{"compound": "Mn2CoGa", "space_group": "P4mm", "system": "on the lattice of Mn2CoAl", "experimental value": "unstrained Mn2CoGa (F-43m): saturation moment per atom 0.5125 μB (polycrystal, 5 K, SQUID VSM magnetisation)", "method": "LDA", "net magnetic moment μ [μB/atom]": 1.63}
{"compound": "CoNi3", "space_group": "I4/mmm, no. 139", "experimental value": "Co0.25Ni0.75 (alloy, Fm-3m): saturation moment per atom 0.89 μB", "method": "PBEsol+SOC", "net magnetic moment μ [μB/atom]": 0.88}
{"compound": "AgInMnZn", "space_group": "P4mm, no. 99", "system": "-0.75% [110] uniaxial strain", "method": "LDA", "net magnetic moment μ [μB/atom]": 0.85}
{"compound": "CoPt3", "space_group": "C2/m, no. 12", "experimental value": "Co0.25Pt0.75 (Pm-3m): saturation moment per atom 0.61 μB", "method": "mBEEF", "remark": "doubtful: the run may have ended in a false, metastable or unconverged electronic or spin state", "net magnetic moment μ [μB/atom]": 0.71}